## Cu3S3TaTe (R3m)
MACE-MPA-0 (machine-learned potential) results
softest optical mode frequency at q = 0 (negative if unstable): 71.23 cm^-1

## anticotunnite Li2O, -1.5% [001] uniaxial strain
PBEsol results
average volume per atom: 7.5 Å3/atom
measured: unstrained Li2O (Fm-3m): volume = 8.18 Å³/atom (diffraction)

## Ca2O4Ti (P4122)
HSE06 results
average volume per atom: 13.6 Å3/atom

## LiNbO3-type MgO3Ti (R3c), +1.5% [1-100] uniaxial strain
HSE06 results
theoretical Eg (direct): 5.344 eV
direction-averaged hole mass mh (harmonic mean): 1.998 mₑ
E(ε) − E(0): 1.805 meV atom⁻¹
longitudinal stress in uniaxial tension (+) or compression (−): 3.773 GPa
measured: unstrained MgO3Ti (geikielite, R-3): band gap = 3.7 eV